DFT results

Compound & Space group & System & Method & Remark & Result & experimental value \\
\hline
Ni$_{2}$NbSi & Fm$\bar{3}$m & - & r²SCAN & - & DOS within ~0.2 eV of E$_{F}$ 0.469 states/eV per atom; avg. Fermi velocity v$_{F}$ 4.811 10⁵ m/s & - \\
Ni$_{2}$Mn$_{3}$Cr & Amm2 & - & SCAN & - & DOS within ~0.2 eV of E$_{F}$ 1.233 states/eV per atom & - \\
In2AlN2Sb & P-3m1 & - & SCAN & - & DOS within ~0.2 eV of E$_{F}$ 0.160 states/eV per atom & - \\
NiLaSb & P6$_{3}$/mmc & +2.4% (10$\bar{1}$0) biaxial strain & WC & - & DOS within ~0.2 eV of E$_{F}$ 0.579 states/eV per atom & - \\
SnMoNbC & P$\bar{3}$m1 & - & r2SCAN+SOC & - & DOS within ~0.2 eV of E$_{F}$ 0.545 states/eV per atom & - \\
Co$_{3}$MoSi$_{5}$ & P3m1 & - & OFR2 & - & DOS within ~0.2 eV of E$_{F}$ 0.227 states/eV per atom & - \\
FeNaF$_{3}$ & Cmcm & +2% strain along the [010] axis, no transverse cell relaxation & LDA & - & DOS within ~0.2 eV of E$_{F}$ 0.728 states/eV per atom; spin polarisation of the electronic states near the Fermi level -100 %; largest single-site spin moment (m$_{max}$) 3.598 μ_B; energy relative to the unstrained structure 1.557 meV per atom; tension-positive uniaxial stress 2.259 GPa & unstrained FeNaF3 (Pnma): ordered moment 4.242 μB (for Fe, powder neutron diffraction) \\
Al$_{5}$NiMn$_{4}$ & P4/mmm & +2% (100) biaxial strain & v2-sregTM & - & DOS within ~0.2 eV of E$_{F}$ 0.508 states/eV per atom; spin polarisation of the electronic states near the Fermi level -29.17 %; largest single-site spin moment (m$_{max}$) 2.574 μ_B & - \\
CoRu$_{4}$WTi$_{2}$ & C2/m & - & GGA-PBEsol & - & DOS within ~0.2 eV of E$_{F}$ 1.267 states/eV per atom & - \\
Au3Cu2 & P-3m1 & +2.4% uniaxial strain along [11-20] & r²SCAN & - & DOS within ~0.2 eV of E$_{F}$ 0.297 states/eV per atom; tension-positive uniaxial stress -0.305 GPa & - \\
L10 IrTi & - & uniaxial [110] strain of -1.6% & LDA & - & DOS within ~0.2 eV of E$_{F}$ 1.016 states/eV per atom; avg. Fermi velocity v$_{F}$ 4.242 10⁵ m/s; energy relative to the unstrained structure 2.085 meV per atom; tension-positive uniaxial stress -3.308 GPa & - \\
Ti$_{2}$Si & I4/mcm & - & vdW-DF-cx & - & DOS within ~0.2 eV of E$_{F}$ 0.510 states/eV per atom & - \\
HfSi$_{3}$C$_{2}$Ge$_{2}$ & P$\bar{4}$m2 & - & HSE & - & DOS within ~0.2 eV of E$_{F}$ 0.214 states/eV per atom & - \\
Ag$_{3}$V & Pm$\bar{3}$m & - & rev-vdW-DF2 & - & DOS within ~0.2 eV of E$_{F}$ 0.707 states/eV per atom; avg. Fermi velocity v$_{F}$ 3.549 10⁵ m/s; spin polarisation of the electronic states near the Fermi level 33.23 %; largest single-site spin moment (m$_{max}$) 2.620 μ_B & - \\
V$_{2}$NbMoC$_{3}$ & R3m & - & r2SCAN+SOC & - & DOS within ~0.2 eV of E$_{F}$ 0.557 states/eV per atom & - \\
In$_{3}$BP$_{4}$ & Imm2 & - & GGA-PBEsol & - & DOS within ~0.2 eV of E$_{F}$ 0.096 states/eV per atom & - \\
WAs & Pnma & +3% equibiaxial strain in (001), other strain components zero & r²SCAN & - & DOS within ~0.2 eV of E$_{F}$ 0.430 states/eV per atom; energy relative to the unstrained structure 30.39 meV per atom; mean biaxial stress (tension positive) 8.839 GPa & - \\
AlPtZr & P$\bar{6}$2m & uniaxial [1$\bar{1}$00] strain of -3% & HSE12s+SOC & doubtful: the average over energy may be far from the value at the Fermi level itself, and can even change the other way & DOS within ~0.2 eV of E$_{F}$ 0.531 states/eV per atom & - \\
Ag2Te3 & Immm & - & LDA & - & DOS within ~0.2 eV of E$_{F}$ 0.292 states/eV per atom & - \\
V$_{2}$CSn & Ama2 & - & GGA-PBEsol & - & DOS within ~0.2 eV of E$_{F}$ 0.866 states/eV per atom & - \\
NbMoSi2C4 & P3m1 & - & r²SCAN & - & DOS within ~0.2 eV of E$_{F}$ 0.443 states/eV per atom; arithmetic mean of the Voigt and Reuss shear moduli 88.77 GPa; aggregate Young's modulus Y (VRH) 233.4 GPa; C$_{11}$ 367.8 GPa; C$_{12}$ 130.8 GPa; C$_{13}$ 125.6 GPa & - \\
RhTl$_{2}$F$_{6}$ & Fm$\bar{3}$m & uniaxial [110] strain of -1% & GGA-PBEsol & - & DOS within ~0.2 eV of E$_{F}$ 0.766 states/eV per atom; spin polarisation of the electronic states near the Fermi level -89.24 %; largest single-site spin moment (m$_{max}$) 0.524 μ_B; energy relative to the unstrained structure 0.076 meV per atom; tension-positive uniaxial stress -0.183 GPa & - \\
HfWTi3C5 & R3m & - & r²SCAN & - & DOS within ~0.2 eV of E$_{F}$ 0.216 states/eV per atom & - \\
Al$_{3}$Ag & P6$_{3}$/mmc & - & LDA & - & DOS within ~0.2 eV of E$_{F}$ 0.446 states/eV per atom & - \\
Pd$_{4}$YCaSi$_{2}$P$_{2}$ & P4mm & uniaxial [110] strain of +3% & GGA-PBEsol & - & DOS within ~0.2 eV of E$_{F}$ 0.418 states/eV per atom; energy relative to the unstrained structure 4.134 meV per atom; tension-positive uniaxial stress 2.618 GPa & - \\
PbSc$_{2}$Sb & Cmcm & - & LDA & - & DOS within ~0.2 eV of E$_{F}$ 0.446 states/eV per atom & - \\
2H-NbSe$_{2}$ & - & - & vdW-DF3-opt2 & doubtful: a label or description may not fit the structure that was computed & DOS within ~0.2 eV of E$_{F}$ 0.970 states/eV per atom; arithmetic mean of the Voigt and Reuss shear moduli 20.97 GPa; aggregate Young's modulus Y (VRH) 54.73 GPa; energy relative to the 1T phase -18.80 meV per atom & - \\
body-centered cubic Al & - & at a pressure of 2.5 GPa & LDA & - & DOS within ~0.2 eV of E$_{F}$ 0.410 states/eV per atom; avg. Fermi velocity v$_{F}$ 16.16 10⁵ m/s & - \\
InPd$_{2}$Mn & Fm$\bar{3}$m & +3% (001) biaxial strain & SCAN+rVV10 & - & DOS within ~0.2 eV of E$_{F}$ 0.428 states/eV per atom; avg. Fermi velocity v$_{F}$ 7.674 10⁵ m/s; spin polarisation of the electronic states near the Fermi level -19.39 %; largest single-site spin moment (m$_{max}$) 4.150 μ_B & unstrained InPd2Mn (cubic, Fm-3m): ordered moment 4.3 μB (for Mn, 4.2 K) \\
AlCoSr$_{2}$ & R3m & - & r²SCAN & - & DOS within ~0.2 eV of E$_{F}$ 0.836 states/eV per atom; avg. Fermi velocity v$_{F}$ 3.087 10⁵ m/s; arithmetic mean of the Voigt and Reuss shear moduli 7.97 GPa; aggregate Young's modulus Y (VRH) 21.64 GPa; C$_{11}$ 51.08 GPa; C$_{12}$ 31.39 GPa & - \\
AlCoFe$_{2}$Sc$_{2}$ & C2/m & +2% (100) biaxial strain & TM & - & DOS within ~0.2 eV of E$_{F}$ 0.749 states/eV per atom; spin polarisation of the electronic states near the Fermi level -9.63 %; largest single-site spin moment (m$_{max}$) 1.766 μ_B & - \\
Ba2PdNiSb2 & P-6m2 & - & PBEsol+SOC & - & DOS within ~0.2 eV of E$_{F}$ 0.898 states/eV per atom; largest single-site spin moment (m$_{max}$) 0.187 μ_B; largest single-atom μ$_{orb}$ (magnitude) 0.026 μ_B & - \\